At the PBEsol level, BeGeAs2 (#156) shows a lattice parameter a of 3.803 Å and a c of 6.281 Å.

At the PBE+rVV10L level, a (11-20)-oriented Sn3CGe2 surface (#156) (slab thickness = 6.2 Å) (remark: doubtful) shows a mean density of states in a window of roughly ±0.2 eV centred on E_F of 0.292 states/eV per atom.

According to non-SCC DFTB (tight binding), SiO2 (#33) has a cell volume per atom of 13.9 A^3/atom. When SiO2 (P3221) is measured, the volume is 12.56 Å³/atom (diffraction).

According to PET-OMat-S (machine-learned potential), GaIn4Sb2As3 (#8) has an E_f of -0.19 eV per atom.

At the LDA level, the (100) surface of CaZnBiF (P4/nmm) (8.4 Å film) (remark: doubtful: it includes the strain energy of another functional's geometry) shows a surface formation energy of 0.49 J/m².

According to HSE06@PBE, a (001)-oriented orthorhombic Ca3NAs surface (slab thickness = 6.6 Å) has an electron affinity (EA) of 1.49 eV.

At the PET-OMat-S (machine-learned potential) level, fcc Ag shows a cell volume per atom of 17.9 A^3/atom. As measured, it has a volume of 17.06 Å³/atom (diffraction).

According to PBE, a (010)-oriented Al2CuAg surface (#8) (slab thickness = 5.9 Å) has a work function of 4.09 eV.

According to SevenNet-0 (machine-learned potential), the (11-20) surface of delafossite CuInO2 (R-3m) (5.0 Å film) has a surface formation energy of 0.76 J/m².

At the PET-OMat-S (machine-learned potential) level, AlCuCo (#107) shows a Hill shear modulus of 68.02 GPa, an isotropic Young's modulus in the Voigt–Reuss–Hill (VRH) scheme of 177.6 GPa, a second-order elastic constant C11 of 202.3 GPa, a second-order elastic constant C12 of 127.9 GPa, a second-order elastic constant C13 of 132.9 GPa and a second-order elastic constant C33 of 179.8 GPa.

At the PBEsol level, a (110)-oriented chalcopyrite SnZnSb2 surface (slab thickness = 6.7 Å) shows a surface formation energy of 0.55 J/m².

At the PBEsol level, a neutral vacant Ge site (site 4 of 6) in Ge3C (#156) (calculated in a cell of 32 atoms) (remark: doubtful) shows a mean density of states in a window of roughly ±0.4 eV centred on E_F of 0.198 states/eV per atom.

According to r²SCAN, a (110)-oriented CuPtHf2 surface (#123) (slab thickness = 7.0 Å) has a mean density of states in a window of roughly ±0.2 eV centred on E_F of 0.890 states/eV per atom.

According to rSCAN, a neutral vacant I site in a sheet of GeI2 (calculated in a cell of 36 atoms) has a net spin magnetization integrated over the cell of 1 μ_B and a largest atomic spin magnetic moment of 0.056 μ_B.

According to r²SCAN, anti-CdCl2-type Cs2O has a lattice parameter a of 4.204 Å, a c of 20.22 Å, a crystallographic density D_x of 4.536 g cm⁻³, an average nearest-neighbor distance of 2.861 Å and a smallest interatomic separation of 2.861 Å. As measured, it has a = 4.25, c = 18.967 Å (anti-CdCl2 type) and a density of 4.65 g/cm³ (hexagonal, 298 K).

According to PBE+D3(BJ), a neutral vacant S site (site 4 of 7) in Mo2W2SeS7 (#8) (24-atom supercell, elemental reference states) has a formation energy of 3.57 eV.

At the PBE level, a (010)-oriented alpha-ZrSi surface (#62) (slab thickness = 3.8 Å) (remark: doubtful: it includes the strain energy of another functional's geometry) shows a surface formation energy of 1.89 J/m².

At the PBEsol level, a sheet of HfTaSe4 (P2/m) (2 layers) (remark: doubtful) shows a mean density of states in a window of roughly ±0.2 eV centred on E_F of 0.382 states/eV per atom.

At the PBEsol level, a (001)-oriented Bi4Ni3 surface (#12) (slab thickness = 16.3 Å) shows a surface formation energy of 0.38 J/m².

According to PBEsol, a (100)-oriented MoSi2-type PdTi2 surface (#139) (slab thickness = 7.7 Å) has a work function of 3.76 eV.

According to MACE-MPA-0+D3(BJ) (machine-learned potential), InAl2GaO6 (R3) has an E_f of -2.56 eV per atom.

At the HSE06 level, Ag2Na3Cl5 (#71) shows a calculated width of the largest electronic gap close to E_F of 3.517 eV and a calculated HOMO-LUMO gap of 3.517 eV.

According to WC, a (11-20)-oriented hexagonal close-packed Pt surface (slab thickness = 9.7 Å) (remark: doubtful: it includes the strain energy of another functional's geometry) has a surface formation energy of 2.03 J/m². As measured, Pt (phase not stated) has a mean surface energy of 2.28 J/m² (at melting point).

According to r2SCAN+D4, a (010)-oriented AlGaAsP surface (#8) (slab thickness = 11.8 Å) has an electron affinity (EA) of 4.20 eV.